How well do first-principles methods describe YbRh2Si2 (I4/mmm)?

Lattice constant a. Calculations give 4.042 Å with r2SCAN meta-GGA. Experiment gives 4.011 Å (X-ray powder diffraction) and 4.01 Å.

Bulk modulus. Calculations give 147 GPa with r2SCAN meta-GGA. Measurements give 189 GPa (300 K).

Band gap. Calculations give 0.00 eV with DFT (PBE), 0.00 eV with r2SCAN meta-GGA and 0.00 eV with HSE06 hybrid DFT. In the lab it is 0 eV (a metal, no gap).